{"formula": "C49 HfSi2", "sg": "Cmcm", "xc": "DFT (r2SCAN)", "unscreened plasma frequency [eV]": 4.0, "square root of the mean-square Fermi velocity [×10⁶ m/s]": 0.67, "logarithmic average phonon frequency ω_log [meV]": 24, "Allen–Dynes root-mean-square phonon frequency ω2 [meV]": 30, "electron-phonon coupling constant λ times mean square phonon energy [meV²]": 230, "phonon energy at which the cumulative electron-phonon coupling λ(ω) reaches half its total [meV]": 26, "experiment": "plasma energy = 1.5 eV (Drude parameters from optical data collated by Nava et al.)"}
{"formula": "Pt5HgP", "sg": "P4/mmm", "xc": "PBEsol with spin–orbit coupling", "unscreened plasma frequency [eV]": 3.8, "square root of the mean-square Fermi velocity [×10⁶ m/s]": 0.43, "total density of states at EF (spin up + spin down) [per eV per atom]": 0.46, "electron–phonon mass-enhancement parameter λ": 0.28, "transport electron-phonon coupling constant": 0.27, "phonon energy ħω where cumulative λtr(ω) reaches λtr/2 [meV]": 10}
{"formula": "monoclinic Mg3Co2Ga7", "sg": "C2/c", "xc": "DFT (PBEsol)", "unscreened plasma frequency [eV]": 3.2, "square root of the mean-square Fermi velocity [×10⁶ m/s]": 0.41, "total density of states at EF (spin up + spin down) [per eV per atom]": 0.38, "electron–phonon mass-enhancement parameter λ": 0.35, "transport electron-phonon coupling constant": 0.35, "phonon energy ħω where cumulative λtr(ω) reaches λtr/2 [meV]": 16}
{"formula": "L10 CoNi", "sg": "P4/mmm", "xc": "DFT (PBEsol)", "plasma frequency of the majority-spin carriers [eV]": 5.5, "density of states at the Fermi energy in the majority spin channel [per eV per atom]": 0.15, "e–ph coupling parameter λ_maj of majority-spin electrons": 0.062, "spin-resolved λtr for the majority channel": 0.061, "ωp for minority-spin electrons [eV]": 4.2, "N(EF) for minority spin [per eV per atom]": 0.87}
{"formula": "Pd2B", "sg": "Pnnm", "xc": "DFT (r2SCAN)", "Drude plasma frequency in the a direction [eV]": 6.0, "Drude plasma frequency along b [eV]": 7.0, "c-axis plasma frequency [eV]": 4.1}
{"formula": "rhombohedral Y2Zn17", "sg": "R-3m", "xc": "DFT (r2SCAN)", "unscreened plasma frequency [eV]": 4.5, "square root of the mean-square Fermi velocity [×10⁶ m/s]": 0.76, "logarithmic average phonon frequency ω_log [meV]": 14, "Allen–Dynes root-mean-square phonon frequency ω2 [meV]": 16, "electron-phonon coupling constant λ times mean square phonon energy [meV²]": 76, "phonon energy at which the cumulative electron-phonon coupling λ(ω) reaches half its total [meV]": 15}
{"formula": "Li2AgSn2", "sg": "I41/amd", "xc": "DFT (r2SCAN)", "Drude plasma frequency in the a direction [eV]": 4.7, "c-axis plasma frequency [eV]": 3.9}
{"formula": "rhombohedral LaY2Cu2Al7", "sg": "R-3m", "xc": "DFT (r2SCAN)", "unscreened plasma frequency [eV]": 3.8, "square root of the mean-square Fermi velocity [×10⁶ m/s]": 0.48, "logarithmic average phonon frequency ω_log [meV]": 20, "Allen–Dynes root-mean-square phonon frequency ω2 [meV]": 24, "electron-phonon coupling constant λ times mean square phonon energy [meV²]": 180, "phonon energy at which the cumulative electron-phonon coupling λ(ω) reaches half its total [meV]": 20}
{"formula": "potassium graphite (KC8)", "xc": "DFT (r2SCAN)", "Drude plasma frequency in the a direction [eV]": 5.0, "Drude plasma frequency along b [eV]": 5.1, "c-axis plasma frequency [eV]": 0.94, "experiment": "plasma energy = 4.65 eV (in the basal plane, reflectivity), plasma energy = 2 eV (single crystal, along c, approximate, effective Drude value, E parallel to c, polarized optical reflectance)"}
{"formula": "tetragonal SmAu2Si2", "sg": "I4/mmm", "xc": "DFT (r2SCAN)", "Drude plasma frequency in the a direction [eV]": 5.1, "c-axis plasma frequency [eV]": 5.2}
{"formula": "monoclinic BaZn2", "sg": "C2/c", "xc": "DFT (r2SCAN)", "unscreened plasma frequency [eV]": 3.5, "square root of the mean-square Fermi velocity [×10⁶ m/s]": 0.50, "logarithmic average phonon frequency ω_log [meV]": 6.3, "Allen–Dynes root-mean-square phonon frequency ω2 [meV]": 8.7, "electron-phonon coupling constant λ times mean square phonon energy [meV²]": 56, "phonon energy at which the cumulative electron-phonon coupling λ(ω) reaches half its total [meV]": 6.2}
{"formula": "orthorhombic ZrRh", "sg": "Pnma", "xc": "DFT (r2SCAN)", "Drude plasma frequency in the a direction [eV]": 3.2, "Drude plasma frequency along b [eV]": 3.4, "c-axis plasma frequency [eV]": 2.8}